Simulation summary

r2SCAN predicts that Cs4BaSr3As4O12 (P3, trigonal) has a formation energy of -2.2 eV/atom. r2SCAN gives Ni4SiP6S (R3) a bulk modulus of 151 GPa. HSE06 predicts that Cu2FeSiSe4 (I-42m, tetragonal) has a calculated least direct gap of 2.23 eV. r²SCAN+U gives LuCu2O4 (I41/a) a calculated band gap of 0.7 eV. Experiment gives PdCl2 (orthorhombic, Pnnm) a density of 4 g/cm³ (291 K). Experiment gives PdCl2 (phase not stated) a cohesive energy of 2.83 eV per atom (heats of formation). r2SCAN predicts that palladium chloride (PdCl2) (P2_1/c, monoclinic) has a density of 4.22 g/cm³, an energy above competing phases of -138 meV/atom and a cohesive energy of 2.90 eV/atom. r²SCAN+rVV10 predicts that rubidium tin telluride (Rb2SnTe4) (C2/m, monoclinic) has a magnetic moment of 0.0 μB/atom. Ziman's formula (on r²SCAN's electron-phonon coupling, with PBEsol's spin-orbit correction) gives rocksalt PaC (spin-orbit: if heavy) a rise of the phonon-limited resistivity with temperature at 300 K in r2SCAN, with any correction for spin-orbit coupling of 0.419 % per K. r2SCAN gives Ga6As4O15 (P-1, triclinic) a magnetic moment of 0.0 μB/atom. r2SCAN gives silver magnesium scandium sulfide (AgMg2ScS4) (P2/m, monoclinic) a shear modulus of 41 GPa and a Young's modulus of 106 GPa. r2SCAN gives intermetallic ScMgCu2 (Fm-3m, cubic) a resistivity at 300 K of 14 μΩ cm. Experiment gives PbSnS2 (alloy, Pnma) a thermal conductivity of 1.16 W/(m K) (in the basal plane, 295 K). r²SCAN+rVV10 predicts that PbSnS2 (P21/m) (temperature: 300) has a lattice thermal conductivity in its best direction at 300 K by the Boltzmann equation in r2SCAN of 1.99 W/(m K), a mean lattice thermal conductivity with one isotope of each element at 300 K by the Boltzmann equation in r2SCAN of 1.28 W/(m K), a share of the heat-carrying phonons' scattering that is by four-phonon collisions at 300 K by the Boltzmann equation in r2SCAN of 8.1 %, a free path beyond which half of the heat is carried at 300 K by the Boltzmann equation in r2SCAN of 16.1 nm, a lattice thermal conductivity along a at 300 K by the Boltzmann equation in r2SCAN of 0.82 W/(m K) and a lattice thermal conductivity along b at 300 K by the Boltzmann equation in r2SCAN of 1.99 W/(m K). Boltzmann equation in the hybrid HSE06 gives Fe3Al2Si3 (P-1) a share of the lattice thermal conductivity that is tunnelling between modes at 300 K by the Boltzmann equation in HSE06 of 3.00 %, a ratio of the best direction's lattice thermal conductivity to the worst's at 300 K by the Boltzmann equation in HSE06 of 1.24, a lattice thermal conductivity in its worst direction at 300 K by the Boltzmann equation in HSE06 of 12.14 W/(m K), a mean width of the phonons, as a share of their frequency, at 300 K by the Boltzmann equation in HSE06 of 0.60 % and a mean lattice thermal conductivity in HSE06 at 300 K of 13.86 W/(m K).